DFT results

| formula | space group | case | observed | theory | remark | result |
|---|---|---|---|---|---|---|
| Mn3NiF8 | P-42m | - | - | DFT (PBEsol) | - | magnetization M 0.25 μ_B/atom |
| Sn₂ZrS₅Se | P3m1, trigonal | fixed Sn₂PtS₅Se cell | - | hybrid DFT (HSE06) | - | calculated smallest direct gap 1.793 eV |
| LiICl₂ | R3̄m, rhombohedral | - | - | HSEsol | - | calculated smallest direct gap 3.170 eV |
| Ba₃B₂N₄ | P2₁2₁2₁, orthorhombic | +2.4% (001) biaxial strain | Ba3B2N4 (P212121): a = 4.247, b = 11.056, c = 14.757 Å (diffraction, on the paper's own axes) | DFT (PBEsol) | - | a-axis length 4.308 Å; unit-cell edge length b 11.23 Å; unit-cell parameter c 14.26 Å; theoretical density 4.714 g/cm^3; mean nearest-neighbour (NN) spacing 1.816 Å; shortest B–neighbor distance in the first coordination shell 1.345 Å |
| ordered Sn₀.₂Ge₀.₈O | I4/mmm, tetragonal | - | - | MACE-MPA-0 (machine-learned potential) | doubtful: it relaxed to a cell whose proportions differ from the given one's by over 8% | minimum optical phonon frequency ω_min at the Γ point (imaginary modes negative) -211.2 cm^-1 |
| ordered Hf₀.₅Ti₀.₅Se₂ | - | atomically thin sheet, fixed HfZrSe₄ cell | - | DFT (LDA) | - | IP 5.67 eV |
| BeCdNCl | P3m1, trigonal | under 5 GPa | - | PET-OMAD-S (machine-learned potential) | without LO-TO splitting | highest phonon wavenumber at q = 0 (without LO–TO splitting) 1156 cm^-1 |
| ordered Hf₀.₅Zr₀.₅O₂ | P2₁/m, monoclinic | -2% (001) biaxial strain | - | HSE06@PBE | - | calculated smallest direct gap 6.224 eV |
| Cs₂LiAlH₆ | Fm3̄m, cubic | - | - | DFT (PBEsol) | - | calculated smallest direct gap 2.601 eV |
| In₃GaN₃As | P3m1, trigonal | - | - | GFN1-xTB (tight binding) | doubtful: the cell is unstable against strain in DFT | C44 14.00 GPa; VRH Poisson's ratio 0.355; Vickers hardness HV from an empirical formula 3.363 GPa; polycrystalline P-wave velocity 4.019 km s⁻¹; aggregate shear-wave velocity VS 1.904 km s⁻¹; Debye temperature ΘD from the average sound velocity 243.6 K |
| LiIn | Fd-3m | - | - | DFT (PBEsol) | - | density of electronic states g(E) within roughly 0.2 eV on either side of the Fermi level 0.189 states/eV per atom; average Fermi velocity 6.140 10⁵ m/s |
| Ga₂AlAsSb₂ | Imm2, orthorhombic | - | - | MS2 | - | E_form -0.23 eV per atom |
| ordered BaCl₀.₄Br₁.₆ | P4/n, tetragonal | - | - | DFT (PBEsol) | - | minimum optical phonon frequency ω_min at the Γ point (imaginary modes negative) 39.75 cm^-1 |
| t-Te | - | [11̄00] axis strained uniaxially by +2% | unstrained Te (P3121): volume 33.99 Å³/atom (diffraction) | r2SCAN+D4 | - | mean atomic volume 35.3 Å³/atom |
| BiFeO3 | R3m | - | BiFeO3 (R3c): ordered moment 3.9 μB (for Fe, give or take 0.2, including the spin that spreads onto neighbouring oxygen, at 5 K, by inelastic neutron scattering, on a single crystal) | LDA+U | - | max. atomic spin moment ms 4.155 μ_B |
| TlMnVF₆ | P321, trigonal | - | - | PBE+U | - | magnetization M 0.78 μ_B/atom |
| Co₃PdSiGe | Pm, monoclinic | - | - | revPBE | - | magnetization M 0.34 μ_B/atom |
| Pd₂PtNiSi₄ | Pm, monoclinic | - | - | DFT (PBEsol) | - | mean atomic volume 14.0 Å³/atom |
| rock-salt NaF | Fm-3m | -1% biaxial strain in the (001) plane | unstrained NaF (Fm-3m): volume 12.49 Å³/atom (341 K, diffraction) | MACE-MPA-0 (machine-learned potential) | - | mean atomic volume 13.1 Å³/atom |
| Ga2NAs | P3m1 | - | - | DFT (PBE) | - | a-axis length 3.645 Å; unit-cell parameter c 24.14 Å; theoretical density 5.462 g/cm^3; mean nearest-neighbour (NN) spacing 2.140 Å |
| ordered Ta₀.₁₂₅Nb₀.₈₇₅C | P2/m, monoclinic | - | - | DFT (PBEsol) | - | mean atomic volume 11.0 Å³/atom |
| zincblende InP | F4̄3m, cubic | - | band gap 1.35 eV (300 K) | GW (G0W0@PBE) | - | calculated smallest direct gap 1.117 eV |
| BiF₃ | Pnma, orthorhombic | - | - | DFT (LDA) | - | calculated bandgap energy 4.42 eV |
| ordered Ge₁.₅Si₁.₅N₄ | C2, monoclinic | +1% (010) biaxial strain | - | HSE06@PBE | - | calculated bandgap energy 4.11 eV |